Calculated properties

[PET-OMAD-S (machine-learned potential)] InCu3O2 (R-3m), at 7.5 GPa: volume = 13.8 Å³/atom
[PBE+D3(BJ)] hexagonal SbTaC2 (P63mc, no. 186): lattice constant a = 3.375 Å, lattice constant c = 14.34 Å, density = 7.673 g/cm³, mean distance to the nearest neighbour = 2.099 Å
[DFT (PBE)] β-Sn (I41/amd, no. 141), -2.4% strain along [110], no Poisson relaxation: density of states within about 0.2 eV of the Fermi level = 0.486 states/eV per atom, mean Fermi velocity = 12.53 10⁵ m/s, energy relative to the unstrained cell = 4.228 meV/atom, uniaxial stress, positive in tension = -2.121 GPa
[DFT-LDA] La2FeCoSi2 (P-4m2), -2.25% biaxial strain in the (001) plane (remark: doubtful: the average over energy may be far from the value at the Fermi level itself, and can even change the other way): density of states within about 0.2 eV of the Fermi level = 0.493 states/eV per atom
[DFT (PBE)] tetragonal GeSnSTe (P4/mmm, no. 123), P = 8 GPa: calculated band gap = 0.00 eV
[DFT (PBEsol)] trigonal SnGeSi (P3m1, no. 156), ε_[11-20] = -1%, uniaxial: volume = 25.4 Å³/atom
[PET-OMat-S (machine-learned potential)] hexagonal molybdenum tungsten nitride (MoWN2) (P-6m2, no. 187), -1% isotropic strain within the (0001) plane: energy relative to the unstrained cell = 3.701 meV/atom, mean in-plane stress, positive in tension = -5.945 GPa
[PET-MAD-S 1.6 (machine-learned potential)] orthorhombic TaNb3As2P2 (Pmm2, no. 25): volume = 16.7 Å³/atom
[DFT (PBE)] tetragonal TaSiC2 (P-4m2, no. 115): volume = 12.5 Å³/atom
[TPSS] orthorhombic Ag-Au compound AgAu2 (Immm, no. 71), -4.5% isotropic strain within the (001) plane: density of states within about 0.2 eV of the Fermi level = 0.286 states/eV per atom
[DFT (PBEsol)] rhombohedral Sn3C6Si (R3m, no. 160): density of states within about 0.2 eV of the Fermi level = 0.186 states/eV per atom
[PET-MAD-S 1.6 (machine-learned potential)] magnesite (MgCO3), +3% isotropic strain within the (0001) plane: energy relative to the unstrained cell = 14.10 meV/atom, mean in-plane stress, positive in tension = 7.767 GPa
[DFT (PBE)] orthorhombic strontium scandium copper sulfide (SrScCuS3) (Cmcm, no. 63): electron effective mass = 0.78 m_e
[DFT (PBEsol)] orthorhombic Co-Fe compound CoFe (Cmm2, no. 35), +4.5% isotropic strain within the (010) plane: magnetic moment = 2.14 μB/atom [lab value: unstrained CoFe (Pm-3m): saturation moment per atom 2.5 μB (0 K)]
[PBE0] TiSi3O8 (C2/m), on the lattice of TiGe3O8: calculated band gap = 4.04 eV
[r2SCAN meta-GGA] orthorhombic zirconium molybdenum nitride (Zr3MoN4) (Cmmm, no. 65): density of states within about 0.2 eV of the Fermi level = 0.282 states/eV per atom
[rVV10] rhombohedral AuInSeTe (R3m, no. 160), ε_[0001] = +2.4%, uniaxial: density of states within about 0.2 eV of the Fermi level = 0.237 states/eV per atom, mean Fermi velocity = 4.355 10⁵ m/s
[SCAN] cubic Co-Hf compound CoHf2 (Fm-3m, no. 225): volume = 18.7 Å³/atom
[DFT (PBE)] GeSiN2O (P21), +0.75% biaxial strain in the (100) plane: volume = 13.3 Å³/atom
[LAK] rhombohedral Ir-Cd compound Ir4Cd (R-3m, no. 166), -0.75% isotropic strain within the (0001) plane: density of states within about 0.2 eV of the Fermi level = 0.850 states/eV per atom
[DFT (PBE)] Ni2SSe (P-6m2) (remark: without LO-TO splitting): highest zone-center phonon = 222 cm-1
[HSE06@PBE] hexagonal HfSiC2 (P63mc, no. 186), +1.6% isotropic strain within the (0001) plane: calculated band gap = 1.95 eV
[DFT (PBEsol)] tetragonal potassium sodium aluminum telluride (KNaAl2Te4) (I422, no. 97), ε_[001] = +3%, uniaxial: lattice constant a = 8.273 Å, lattice constant c = 7.049 Å, density = 4.312 g/cm³, mean distance to the nearest neighbour = 2.877 Å, shortest distance from Te to its first shell of neighbours = 2.662 Å, longest distance from Te to its first shell of neighbours = 2.662 Å
[DFT (PBEsol)] CeO (Fm-3m): volume = 14.8 Å³/atom
[revPBE] fluorite-type SnO2 (Fm-3m, no. 225) (remark: without LO-TO splitting): highest zone-center phonon = 502 cm-1 [lab value: SnO2 (rutile, P42/mnm): highest zone-centre phonon 782 cm⁻¹ (single crystal, B2g)]
[Vashishta (force field)] orthorhombic SiO2 (Pna21, no. 33), +3% biaxial strain in (001), no Poisson relaxation: energy relative to the unstrained cell = 4.394 meV/atom, mean in-plane stress, positive in tension = 1.512 GPa
[DFT (PBEsol)] PtCo3SnS2 (R-3m): magnetic moment = 0.38 μB/atom
[PET-OMAD-S (machine-learned potential)] TaSi2 (Fm-3m): volume = 17.9 Å³/atom [lab value: TaSi2 (P6422): volume 14.47 Å³/atom (diffraction)]
[PBE0] HgZnTe2 (P3m1): calculated band gap = 1.27 eV
[PET-OMat-S (machine-learned potential)] tetragonal lithium manganese iron oxide (Li2MnFeO4) (I-4m2, no. 119), ε_[110] = -1%, uniaxial: volume = 9.2 Å³/atom
[DFT (PBEsol)] rhombohedral tin lead germanide (SnPbGe2) (R3m, no. 160): density of states within about 0.2 eV of the Fermi level = 0.112 states/eV per atom, Drude plasma energy (mean over directions) = 2.167 eV, Drude plasma energy (in the basal plane) = 2.125 eV, Drude plasma energy (along c) = 2.249 eV, resistivity times mean free path, ρλ (mean over directions) = 76.28 10⁻¹⁶ Ω m², resistivity times mean free path, ρλ (in the basal plane) = 79.15 10⁻¹⁶ Ω m²
[DFT (PBEsol)] brookite TiO2 (Pbca), -1.6% biaxial strain in the (010) plane: electron effective mass = 1.67 m_e [lab value: unstrained TiO2 (anatase, I41/amd): electron mass 1 m_e (smallest effective mass, slightly oxygen-deficient)]